{"formula": "zinc-blende gallium antimonide", "xc": "GGA-PBEsol", "a-axis length [angstrom]": 6.112, "density [g/cm3]": 5.571, "average nearest-neighbor distance ⟨dNN⟩ [angstrom]": 2.646, "observed": "a = 6.12 Å (zincblende, 293 K), density = 5.6137 g/cm³ (single crystal, 298 K)"}
{"formula": "V₃TiO₈", "sg": "#10", "case": "+0.5% (001) biaxial strain", "xc": "GGA-PBEsol", "magnetization M [Bohr magnetons per atom]": 0.25}
{"formula": "Ga₃AlO₆", "sg": "#146", "case": "(0001) plane strained biaxially by +3%, remaining dimensions unchanged", "xc": "r2SCAN+D3(BJ)", "reciprocal of the direction-averaged inverse hole effective mass [m_0]": 1.677}
{"formula": "Pb₂MnNbSi₂", "sg": "#12", "xc": "GGA-PBE", "N(E) within ~0.2 eV of EF [states/eV per atom]": 0.590, "spin polarization ratio near the Fermi energy [%]": -24.79, "maximum spin magnetic moment on a single atom [μ_B]": 3.619}
{"formula": "GeSiN2O", "sg": "Cc", "xc": "GGA-PBE", "calculated energy band gap [eV]": 3.66}
{"formula": "MnCd3", "sg": "P4/mmm", "xc": "PET-OMat-S (machine-learned potential)", "remark": "doubtful: it relaxed to a cell whose proportions differ from the given one's by over 8%", "V/N [Å^3/atom]": 18.1}
{"formula": "Mn₂In₂Ca₄O₁₁", "sg": "#123", "xc": "PET-OMat-S (machine-learned potential)", "remark": "not the ground state", "lowest Γ-point phonon frequency excluding acoustic modes (imaginary reported as negative) [cm-1]": -239.5}
{"formula": "GdGaAl2O6", "sg": "Cm", "xc": "GGA-PBEsol", "density [g/cm3]": 5.552, "average nearest-neighbor distance ⟨dNN⟩ [angstrom]": 1.860, "a-axis length [angstrom]": 13.82, "unit-cell parameter b [angstrom]": 3.001, "unit cell dimension c [angstrom]": 5.712, "lattice angle β of the conventional cell [degrees]": 107.9}
{"formula": "Co4SiGe3", "sg": "R3", "case": "+1% biaxial strain in the (0001) plane", "xc": "GGA-PBEsol", "energy difference ΔE with respect to the unstrained lattice [meV/atom]": 2.607, "mean in-plane stress σ∥ (positive = tensile) [GPa]": 3.652}
{"formula": "cubic spinel cadmium chromite", "case": "FM state", "xc": "r2SCAN meta-GGA", "a-axis length [angstrom]": 8.637, "density [g/cm3]": 5.782, "average nearest-neighbor distance ⟨dNN⟩ [angstrom]": 2.030, "observed": "CdCr2O4 (Fd-3m): density = 5790 kg/m³; CdCr2O4 (H1_1 (spinel type), Fd-3m): a = 8.6 Å (diffraction)"}
{"formula": "potassium metasilicate", "sg": "#15", "xc": "rev-vdW-DF2", "calculated energy band gap [eV]": 2.65}
{"formula": "InB5N6", "sg": "P-62m", "case": "at 2 GPa", "xc": "GFN1-xTB (tight binding)", "remark": "doubtful", "reciprocal of the direction-averaged inverse hole effective mass [m_0]": 1.174}
{"formula": "Cu₃MgO₄", "sg": "#156", "xc": "GGA-PBEsol", "density [g/cm3]": 5.115, "average nearest-neighbor distance ⟨dNN⟩ [angstrom]": 1.932, "a-axis length [angstrom]": 3.175, "unit cell dimension c [angstrom]": 10.37, "average Cu-site bond length (4 nearest neighbors) [angstrom]": 1.944}
{"formula": "ZrGeSi₂N₄O₂", "sg": "#1", "xc": "LAK", "calculated energy band gap [eV]": 3.91}
{"formula": "In2Te5", "sg": "I4/m", "xc": "GGA-PBE", "formation energy from the elements [eV/atom]": -0.23, "observed": "In2Te5 (phase not stated): formation enthalpy = -191.7 kJ/mol"}
{"formula": "HfMoTe4", "sg": "Pmn21", "xc": "PBE+D3(BJ)", "N(E) within ~0.4 eV of EF [states/eV per atom]": 0.532}
{"formula": "Ge₂SiN₄", "sg": "#11", "case": "+1.6% (001) biaxial strain", "xc": "HSE06@PBE", "calculated min. direct gap [eV]": 4.516}
{"formula": "Ti₄LiRbO₈", "sg": "#216", "xc": "RPBE", "magnetization M [Bohr magnetons per atom]": 0.08}
{"formula": "tungsten carbide", "sg": "#186", "xc": "PET-OMAD-S (machine-learned potential)", "V/N [Å^3/atom]": 12.6, "observed": "WC (P-6m2): volume = 10.32 Å³/atom (diffraction)"}
{"formula": "δ′-niobium nitride", "sg": "#194", "case": "-3% (101̄0) biaxial strain", "xc": "GGA-PBEsol", "lowest Γ-point phonon frequency excluding acoustic modes (imaginary reported as negative) [cm-1]": 176.4}
{"formula": "BAlPSb", "sg": "#156", "case": "at a pressure of 4 GPa", "xc": "r2SCAN meta-GGA", "N(E) within ~0.4 eV of EF [states/eV per atom]": 0.076}
{"formula": "AlInN₂", "sg": "#160", "xc": "r2SCAN meta-GGA", "lowest Γ-point phonon frequency excluding acoustic modes (imaginary reported as negative) [cm-1]": 146.7}
{"formula": "Al₃In₂Sc₃N₈", "sg": "#12", "case": "ordered, space group C2/m, 67% unlike pairs", "xc": "HSEsol", "remark": "doubtful: it includes the strain energy of another functional's geometry", "relative energy taking the C2/m atomic ordering with 33% unlike-species pairs as zero [meV/atom]": 11.05}
{"formula": "Cu2O", "sg": "Pn-3m", "case": "+1.6% biaxial strain in the (001) plane", "xc": "rigid-ion Morse (force field)", "V/N [Å^3/atom]": 12.9, "observed": "unstrained Cu2O (Pn-3m): volume = 12.97 Å³/atom (diffraction)"}
{"formula": "MoWSe₃Te", "case": "free-standing 2D crystal", "xc": "GGA-PBEsol", "a-axis length [angstrom]": 3.321, "unit-cell parameter b [angstrom]": 5.746, "average nearest-neighbor distance ⟨dNN⟩ [angstrom]": 2.549, "thickness d from the bottommost to the topmost atom [angstrom]": 3.545, "minimum first-shell coordination distance d_min of Mo [angstrom]": 2.517, "longest Mo–neighbour distance in the first coordination sphere [angstrom]": 2.690}
{"formula": "VTaN₂", "sg": "#156", "xc": "r2SCAN meta-GGA", "formation energy from the elements [eV/atom]": -1.10}
{"formula": "Sn₂SSe", "sg": "#123", "xc": "SevenNet-l3i5 (machine-learned potential)", "V/N [Å^3/atom]": 26.3}
{"formula": "GaScO₃", "sg": "#161", "xc": "optB88-vdW", "calculated energy band gap [eV]": 4.00}
{"formula": "NbSiC2", "sg": "P63mc", "case": "at 8 GPa", "xc": "GGA-PBE", "N(EF) [states/eV per atom]": 0.437}
{"formula": "Ga", "sg": "Cmce", "case": "+2.4% biaxial strain in the (100) plane", "xc": "GGA-PBE", "lowest Γ-point phonon frequency excluding acoustic modes (imaginary reported as negative) [cm-1]": 79.14}
{"formula": "MoTi₂GeSi₅", "sg": "#8", "case": "same cell size and shape as MoW₂GeSi₅", "xc": "GGA-PBE", "N(E) within ~0.2 eV of EF [states/eV per atom]": 0.485}
{"formula": "Ga₃InO₆", "sg": "#146", "case": "uniaxial strain ∥ [0001]: +2.4%, transverse dimensions constant", "xc": "PET-OMAD-S (machine-learned potential)", "energy difference ΔE with respect to the unstrained lattice [meV/atom]": 5.214, "σ_uniaxial (tensile > 0) [GPa]": 6.330}